Li4OS (No. 215) by MACE-MPA-0 (machine-learned potential) → formation enthalpy -1.3 eV atom⁻¹
zirconium titanium silicide (ZrTiSi2) (No. 31) by DFT (PBE) → formation enthalpy -0.8 eV atom⁻¹
calcium silicide (CaSi2) (No. 225) by DFT (PBEsol) → formation enthalpy 0.4 eV atom⁻¹ [expt.: CaSi2 (6-layer polytype, R-3m): formation enthalpy -113.4 kJ/mol, or -0.3918 eV/atom (powder, 298 K, Knudsen effusion mass spectrometry and microbalance)]
yttrium bismuth oxide (YBiO4) (No. 141) by DFT (PBEsol) (remark: doubtful: it includes the strain energy of another functional's geometry) → formation enthalpy -1.9 eV atom⁻¹